Li2AlRhO4 (P2/m) / DFT (PBEsol) / G_Hill 78.48 GPa / polycrystalline Young's modulus (Hill) 198.4 GPa / Hill-averaged Poisson ratio 0.264 / longitudinal acoustic velocity (polycrystalline average) 7.027 km s⁻¹ / aggregate shear-wave velocity V_S 3.980 km s⁻¹
Ba2Zn (Amm2) / DFT (PBEsol) / atomic volume 43.6 Å3/atom
Pd2In2Sn (P-3m1) / PET-MAD-S 1.6 (machine-learned potential) / formation energy -0.47 eV atom⁻¹
MgLaAu2Zn2 (P-3m1) / SevenNet-0 (machine-learned potential) / lowest Γ-point phonon frequency excluding acoustic modes (imaginary reported as negative) 38.15 1/cm
Be3Hg2Se3Te2 (Cm) / DFT-LDA / calculated E_g 0.27 eV
zinc telluride (P6_422) / GW (G0W0@r2SCAN) / calculated min. direct gap 1.409 eV; vs experiment: ZnTe (sphalerite, F-43m): band gap = 2.25 eV (at Γ)
BaScHg2Al2 (P-3m1) / AM05 / atomic volume 24.6 Å3/atom
TaVPt6 (Cmmm) / PET-OMat-S (machine-learned potential) / atomic volume 15.4 Å3/atom
CoIn (Pm-3m) / DFT (PBEsol) / density of electronic states g(E) within roughly 0.2 eV on either side of the Fermi level 0.708 states/eV per atom / average band velocity magnitude at E_F 3.237 10⁵ m/s / degree of spin polarisation around E_F 32.94 % / largest atomic spin magnetic moment 0.315 μ_B
antimony (I4/mmm) / HSE03 / atomic volume 27.2 Å3/atom; vs experiment: Sb (R-3m): volume = 29.96 Å³/atom (4 K, diffraction)
SrCrF6 (P312), on the lattice of SrMoF6 / PBEsol+U / magnetic moment per atom 0.25 μ_B/atom
Cd2PbO4 (C2/m) / r2SCAN meta-GGA / electron effective mass m* 0.31 m_e; vs experiment: Cd2PbO4 (amorphous): electron mass = 0.3 m_e